1. rhombohedral Zn2AuBa (R3m, rhombohedral), at the lattice parameters of BaCuZn2: HSE06 density of states within about 0.2 eV of the Fermi level 0.421 states/eV per atom, mean Fermi velocity 7.080 10⁵ m/s
2. tetragonal Lu2Ba3O7 (I4/mmm, tetragonal), biaxially strained by -1% in the (110) plane: r2SCAN lattice constant a 4.275 Å, lattice constant c 21.65 Å, density 7.336 g/cm³, mean distance to the nearest neighbour 2.278 Å, shortest distance from Ba to its first shell of neighbours 2.551 Å, longest distance from Ba to its first shell of neighbours 3.063 Å
3. tetragonal NbZrGe2Sb2 (P4mm, tetragonal): HSE06 formation energy -0.6 eV/atom
4. LaZn2Al2 (P4/mmm), on the lattice of SrZn2Al2: LDA density of states within about 0.2 eV of the Fermi level 0.281 states/eV per atom
5. ZrPd6In (P4/mmm): r2SCAN density 10.96 g/cm³, mean distance to the nearest neighbour 2.814 Å, lattice constant a 4.003 Å, lattice constant c 7.985 Å, mean distance from the Zr site to its 12 nearest neighbours 2.816 Å
6. ZnInF5 (C2/c): r2SCAN+rVV10 (remark: doubtful: it includes the strain energy of another functional's geometry) formation energy -2.7 eV/atom
7. GaSiCN (P3m1), on the lattice of AlSiCN: r2SCAN mean distance to the nearest neighbour 1.831 Å, mean distance from the Ga site to its 4 nearest neighbours 1.940 Å
8. rhombohedral Rb3TeO3F3 (R3, rhombohedral): r2SCAN+D4 lowest optical phonon at the zone centre (negative if imaginary) 48.71 cm⁻¹, mean electronic relative permittivity 2.403, long-wavelength refractive index (mean over directions) 1.550, birefringence (extraordinary less ordinary index) -0.013
9. LaZrPd2 (P4/mmm): r2SCAN formation energy -0.7 eV/atom
10. orthorhombic AlZn2Ti3 (Cmmm, orthorhombic): MACE-MPA-0 (machine-learned potential) volume 16 Å³/atom
11. galena (lead monosulfide): r2SCAN volume 27 Å³/atom [measured: volume = 25.98 Å³/atom (200 K, diffraction)]
12. rhombohedral ScLi2CsBr6 (R-3, rhombohedral): r2SCAN (remark: doubtful) electron effective mass 3.51 m_e
13. rhombohedral InNaS2 (R-3m, rhombohedral): PBEsol (remark: without LO-TO splitting) highest zone-center phonon 284 cm-1 [measured: InNaS2 (rhombohedral layered, R-3m): highest zone-centre phonon = 293 cm⁻¹ (film, 300 K, Raman)]
14. orthorhombic Mo2BaO4 (Cmcm, orthorhombic): r2SCAN+D3(BJ) volume 12 Å³/atom
15. tetragonal Sn2GaAg (P4/mmm, tetragonal): PET-MAD-S 1.6 (machine-learned potential) bulk modulus 52 GPa
16. monoclinic HgZn2AgMg2 (C2/m, monoclinic): HSE06 density of states within about 0.4 eV of the Fermi level 0.229 states/eV per atom, highest zone-centre vibration of the computed cell 245.3 cm⁻¹
17. 2H-tungsten(IV) selenide, strained +2.25% in shear between [1-100] and [11-20]: r2SCAN+D3(BJ) (remark: without LO-TO splitting) highest zone-center phonon 311 cm-1 [measured: unstrained WSe2 (P63/mmc): highest zone-centre phonon = 310 cm⁻¹ (resonant Raman scattering)]
18. TiTeSe2S2 (P-1): LDA volume 22 Å³/atom
19. orthorhombic titanium(IV) telluride (TiTe2) (Fdd2, orthorhombic): LDA density of states within about 0.4 eV of the Fermi level 0.552 states/eV per atom
20. PtCu2In (P4/mmm): SCAN volume 14 Å³/atom
21. orthorhombic Ge2N2O (Cmc21, orthorhombic), under uniaxial strain of -2% in the [010] direction: r2SCAN longest distance from N to its first shell of neighbours 1.828 Å, mean transverse strain 0.240 %
22. TlLiMg3O4 (Cm): r2SCAN (remark: without LO-TO splitting) highest zone-center phonon 627 cm-1
23. trigonal Zn2SeTe (P3m1, trigonal), at 1 GPa: LAK computed smallest direct gap 1.312 eV [measured: ZnSe0.5Te0.5 (alloy, F-43m) at ambient pressure: band gap = 2.3 eV]
24. AgCuSn (Cc), on the lattice of AgCuAl: HSE06 density of states within about 0.2 eV of the Fermi level 0.209 states/eV per atom